DFT results

Formula & Space group & Theory & Remark & Mean atomic volume [A^3/atom] & measured \\
\hline
Al2Se3 & Cm & PBEsol & doubtful: it relaxed to a cell whose proportions differ from the given one's by over 8% & 24.6 & Al2Se3 (Cc): volume = 24.63 Å³/atom (diffraction) \\
monoclinic Zr$_2$Sc$_2$N$_3$ & C2/m & SevenNet-0 (machine-learned potential) & - & 13.5 & - \\